| crystal | symmetry | case | theory | computed band gap E_g [eV] | lab value |
|---|---|---|---|---|---|
| chalcopyrite-type CuPN₂ | - | +2.25% uniaxial deformation along [110] | HSE06 hybrid DFT | 3.30 | - |
| LiAg₂Al | Fm3̄m | - | HSE06 hybrid DFT | 0.00 | - |
| CrHfAs2 | P-3m1 | -1% biaxial strain in the (0001) plane | SCAN | 0.00 | - |
| LaGaSeS | Pm | - | LC-ωPBE+SOC | 5.30 | - |
| Cd₃Zn₃SeTe₅ | P3m1 | under 1.5 GPa | HSE06 hybrid DFT | 1.20 | - |
| Mg₂ZnO₃ | P6̄m2 | - | M06 | 4.43 | - |
| WMoS₄ | P6̄m2 | ε_biax = +1.5% in the (0001) plane | HSE06+D3(BJ) | 1.03 | unstrained WMoS4 (alloy, P63/mmc): band gap 1.4 eV (photoluminescence at ambient conditions) |
| MgTiRhTl | F4̄3m | - | TPSSh | 0.82 | - |
| NiZnSi | P42/mmc | - | GGA-PBEsol | 0.00 | - |
| Mg2BeN2 | I4/mmm | - | PBE0-1/3 | 3.39 | - |
| SiSn | P3m1 | ε_biax = -1.2% in the (101̄0) plane | HSE06 hybrid DFT | 0.00 | - |
| Sc2AlGaN4 | C2/m | +2.4% biaxial strain in the (001) plane, other dimensions held | DD-r²SCANH | 2.52 | - |